{"formula": "GaAgGeSe4", "sg": "I-4, tetragonal", "xc": "vdW-DF-C09", "calculated smallest direct gap [eV]": 0.904, "measured": "Ag0.5Ga0.5Ge0.5Se2 (alloy, I-42d): band gap 2.01 eV (UV-Vis diffuse reflectance)"}
{"formula": "ZrSrO3", "sg": "Cmcm, orthorhombic", "xc": "r²SCAN0", "calculated smallest direct gap [eV]": 6.223}
{"formula": "BiSn2SbTe5", "sg": "Cmc2_1, orthorhombic", "xc": "HSE", "calculated smallest direct gap [eV]": 0.614}
{"formula": "BaMgF4", "sg": "Cmcm", "case": "+1% uniaxial strain along [010]", "xc": "GGA-PBEsol", "calculated smallest direct gap [eV]": 7.015, "measured": "unstrained BaMgF4 (Cmc21): optical gap 9.5 eV (absorption onset from transmission and excitation spectra)"}
{"formula": "WO3", "sg": "P6322", "xc": "HSE", "calculated smallest direct gap [eV]": 2.514, "median energy of the optical transitions [eV]": 5.328, "measured": "WO3 (P21/c): smallest direct gap 3.5 eV (direct optical gap, photoelectrochemical)"}
{"formula": "LaBaNO", "sg": "R3m, rhombohedral", "case": "-2.4% equibiaxial strain in (0001)", "xc": "DD-r²SCANH", "calculated smallest direct gap [eV]": 1.963}
{"formula": "ilmenite CdSnO3", "sg": "R-3", "xc": "GW (G₀W₀@HSE06)", "calculated smallest direct gap [eV]": 3.211, "measured": "band gap 3.07 eV (ilmenite)"}
{"formula": "SnZnP14", "sg": "Pnma, orthorhombic", "case": "uniaxial strain ∥ [010]: +1.5%", "xc": "HSE", "calculated smallest direct gap [eV]": 1.918, "energy relative to the unstrained cell [meV/atom]": 2.639, "uniaxial stress, positive in tension [GPa]": 2.581, "measured": "unstrained SnZnP14 (Pnma): band gap 1.6 eV"}
{"formula": "C20H28I2O4", "sg": "P21/c", "xc": "PBEsol+D3(BJ)", "calculated smallest direct gap [eV]": 3.452}
{"formula": "In2TeS", "sg": "Ima2", "xc": "HSE", "calculated smallest direct gap [eV]": 0.372}
{"formula": "iodide of Millon's base (Hg2NI)", "xc": "GGA-PBEsol", "calculated smallest direct gap [eV]": 0.869}
{"formula": "TiSTe", "sg": "I2_12_12_1, orthorhombic", "xc": "r²SCAN", "calculated smallest direct gap [eV]": 1.015}
{"formula": "SrCsH3", "sg": "Pm-3m, cubic", "case": "+2% axial strain along [001] at fixed cross-section", "xc": "GW (G₀W₀@PBE)", "calculated smallest direct gap [eV]": 4.901}
{"formula": "ordered GeS0.4Se0.2Te0.4", "sg": "I4mm, tetragonal", "xc": "GGA-PBEsol", "calculated smallest direct gap [eV]": 0.503}
{"formula": "Zr2HfS2Te4", "sg": "Cm, monoclinic", "case": "biaxially strained by +2.4% in the (001) plane, cell otherwise fixed", "xc": "r²SCAN+D3(BJ)", "calculated smallest direct gap [eV]": 0.449}
{"formula": "C20H16Br2", "sg": "P-1, triclinic", "case": "-0.8% equibiaxial strain in (001)", "xc": "DSH", "calculated smallest direct gap [eV]": 5.729}
{"formula": "CaSiP2O8", "sg": "C2/c, monoclinic", "xc": "RS-DDH", "calculated smallest direct gap [eV]": 9.661}
{"formula": "C10H10O4Te2", "sg": "P-1, triclinic", "case": "pressure: 0.5 GPa", "xc": "GW (G₀W₀@r²SCAN)", "calculated smallest direct gap [eV]": 4.986}
{"formula": "Au3AsS4", "sg": "Pmn21", "xc": "PBE0", "remark": "doubtful", "calculated smallest direct gap [eV]": 1.095}
{"formula": "C2H4N2S2", "sg": "P2_1/c, monoclinic", "case": "pressure: 4 GPa", "xc": "DD-r²SCANH", "calculated smallest direct gap [eV]": 3.875}
{"formula": "CdZn3Se3Te", "sg": "R3m", "xc": "GGA-PBEsol", "calculated smallest direct gap [eV]": 0.474}
{"formula": "C6Br3F3", "sg": "C2/c", "xc": "HSE06+D3(BJ)", "calculated smallest direct gap [eV]": 4.065}
{"formula": "ordered TiSi0.5Ge0.5O4", "sg": "Pmma, orthorhombic", "xc": "DD-r²SCANH", "calculated smallest direct gap [eV]": 3.212}
{"formula": "kesterite-type ZnCu2SiS4", "case": "keeping the Cu2ZnGeS4 lattice", "xc": "r²SCAN", "calculated smallest direct gap [eV]": 1.863, "measured": "unstrained ZnCu2SiS4 (wurtz-stannite, Pmn21): smallest direct gap 3.48 eV (single crystal, E parallel to c, extrapolated to 0 K, piezoreflectance)"}